BeCuP [F-43m] was studied in PBEsol+D3(BJ), where its volume per atom equals 12.0 Å³/atom.

In experiments on PbSe (Fm-3m), the smallest direct gap is 0.29 eV (rocksalt, 300 K). rock-salt lead(II) selenide was studied in HSE12, where its theoretical direct gap E$_{g}$,dir equals 0.930 eV.

SrAl$_{2}$S$_{4}$ (strontium thioaluminate) [I422, #97] was studied in PBEsol (remark: doubtful), where its hole effective mass m$_{h}$* harmonically averaged over directions equals 1.335 m_0.

Within PBEsol, IrRhHgGa [F$\bar{4}$3m, #216] is found to have an elastic modulus C$_{44}$ of 27.99 GPa, a Voigt-Reuss-Hill Poisson ratio ν$_{VRH}$ of 0.429, a longitudinal acoustic velocity (polycrystalline average) of 4.021 km/s, a S-wave velocity of the polycrystalline material of 1.414 km/s and an elastic-constant Debye temperature T$_{D}$ of 193.3 K.

Cu$_{2}$Ga$_{2}$SeTe$_{3}$ [C2, #5] was studied in PET-OMat-S (machine-learned potential), where its volume per atom equals 26.7 Å³/atom.

K$_{2}$Li$_{2}$PtO$_{4}$ [C2/m, #12] (+0.5% [001] uniaxial strain) was studied in r2SCAN, where its theoretical direct gap E$_{g}$,dir equals 1.818 eV.

Within LDA, LiTiPtAl [F$\bar{4}$3m, #216] is found to have a volume per atom of 13.7 Å³/atom.

As measured, NbB2 (P6/mmm) has a band gap of 0 eV (a metal, no gap). hexagonal niobium diboride was studied in sX-LDA, where its theoretical bandgap energy equals 0.00 eV.

HfCu$_{2}$Al [Fm$\bar{3}$m, #225] (lattice parameters set to TiCu$_{2}$Al values) was studied in r2SCAN (remark: without LO-TO splitting), where its highest phonon wavenumber at q = 0 (without LO–TO splitting) equals 312 cm⁻¹.

ScGaO$_{3}$ [R32, #155] was studied in r2SCAN+D3(BJ)-ATM, where its volume per atom equals 10.6 Å³/atom.

Experimentally, ZnSe (sphalerite, F-43m) has a band gap of 2.58 eV (at Γ). Within optB88-vdW, ZnSe (zinc(II) selenide) [P4$_{2}$/mnm, #136] is found to have a theoretical bandgap energy of 1.27 eV.

Within HISS, ScRhPdCd [F$\bar{4}$3m, #216] is found to have a lowest optical-branch frequency at the BZ center (negative for an imaginary mode) of 139.4 cm⁻¹.